Computed values

crystal, space group, experimental value, method, average volume per atom [Å^3/atom]
AcIrB, Cmce, -, r2SCAN meta-GGA, 20.5
Ca₂Pb(TeO₃)₃, P2₁/c, -, r²SCAN+rVV10, 17.4
In₂Ga₄O₉, P-3c1, -, r2SCAN meta-GGA, 10.6
CeSi₅, Immm, -, r2SCAN meta-GGA, 17.5
LiSrIn₄, Cmcm, -, r2SCAN meta-GGA, 25.5
GeAsS, C2/m, -, r²SCAN+D4, 25.1
CsScSn, P4/nmm, -, r2SCAN meta-GGA, 39.5
AuGeAs, P2₁3, -, r²SCAN+rVV10, 19.4
ScAlTa₂O₈, Cm, -, r2SCAN meta-GGA, 12.7
Lu₂Te₇, C2/m, -, r²SCAN+rVV10, 33.4
ordered Hf₀.₅Ti₀.₅O₂, P-4m2, -, r2SCAN meta-GGA, 10.5
Tb3Rh4In, P4/mmm, -, r2SCAN meta-GGA, 19.0
ScMoZn4, F-43m, -, r2SCAN meta-GGA, 15.2
Na₃Hg, P6₃/mmc, -, r²SCAN+rVV10, 29.4
Lu3AgSiSe7, P63, -, r²SCAN+rVV10, 22.4
LiSb₂Te, P-3m1, -, r2SCAN meta-GGA, 26.7
Pb2Bi, I4/mmm, -, r2SCAN meta-GGA, 31.4
RaHCl, P4/nmm, -, DFT-LDA, 23.4
In₄Se₅, Pm, -, r2SCAN meta-GGA, 31.8
Mn₂FeMoO₆, P1, -, r²SCAN+U, 11.2
lithium aluminum disulfide, P3m1, -, r2SCAN meta-GGA, 17.2
Mg₂IrH₄, I4/mmm, -, r2SCAN meta-GGA, 9.9
lutetium tellurate, P4₂/mnm, -, HSE06 hybrid DFT, 13.1
BaCdSb₂, Imm2, -, HSE06+D3, 30.0
Lu2BiO2, I4/mmm, -, r²SCAN+rVV10, 18.7
Zr₃TcOs₂, Cmcm, -, r2SCAN meta-GGA, 18.2
GaAlP₂S₈, P222, -, r²SCAN+D4, 25.5
SrCd₂O₃, R3m, -, r2SCAN meta-GGA, 15.5
NaLuHg2O4, P2/c, -, r2SCAN meta-GGA, 16.2
vacancy-ordered double perovskite potassium hexachloropalladate(IV), Fm-3m, volume 24.86 Å³/atom (diffraction), r²SCAN+rVV10, 24.7
Cs2PdS2, Immm, -, r²SCAN+rVV10, 28.5
molybdenum diselenide, P6₃/mmc, -, HSE06+D3, 18.8